Computed values

tetragonal CdLi in P4/mmm was studied in MACE-MPA-0 (machine-learned potential) (remark: doubtful), where its bulk elastic modulus equals 26 GPa.
Within PBE, tetragonal AlCuNi in I4mm is found to have a density of states N(E) averaged over approximately E<sub>F</sub> ± 0.2 eV of 0.442 states/eV per atom and an average band velocity magnitude at E<sub>F</sub> of 6.671 10⁵ m/s.
Within PET-OMat-S (machine-learned potential), FeB-type titanium monosilicide (100) (film thickness 9.8 Å) is found to have an E<sub>surf</sub> of 2.3 J/m^2.
A freestanding sheet of 2H-stannic sulfide in P-3m1 (layer count 2) was studied in HSE06@PBE, where its VBM depth below vacuum equals 7.3 eV. Experiment gives SnS2 (P-3m1) an ionisation energy of 6.44 eV (single crystal, 300 K, slight surface contamination, possible band bending, XPS).
Within PBEsol, monoclinic NbO<sub>5</sub>Ta in Pm is found to have a lattice constant a of 3.841 angstrom, a b of 3.855 angstrom and a cell length c of 6.773 angstrom.
orthorhombic ZrN (zirconium(III) nitride) in Immm was studied in WC, where its calculated E<sub>g</sub> equals 0.0 eV. Experiment gives ZrN (NaCl type, Fm-3m) a band gap of 0 eV (a metal, no gap).
TiMo in P21/m was studied in PBE, where its shortest interatomic distance equals 2.665 angstrom.
C substituting for N (1-fold site) in a sheet of BiMoN3 (6.67% C) was studied in PBEsol (remark: doubtful), where its work function Φ equals 7.8 eV.
Within PW91, trigonal AsGa<sub>2</sub>N (11-20) in P3m1 (film thickness 7.1 Å) is found to have a VBM depth below vacuum of 4.9 eV.
antifluorite dimagnesium germanide was studied in PBE, where its bulk elastic modulus equals 50 GPa. Experimentally, Mg2Ge (Fm-3m) has a bulk modulus of 54.6 GPa (single crystal, from measured single-crystal elastic constants).
BaMoAs2O8 in C2/m was studied in SevenNet-l3i5 (machine-learned potential), where its mean atomic volume equals 16 Å³/atom.
The (100) surface of ZrHfO4 in I-4m2 (6.0 Å film) was studied in PBEsol, where its conduction band minimum below the vacuum level equals 2.9 eV.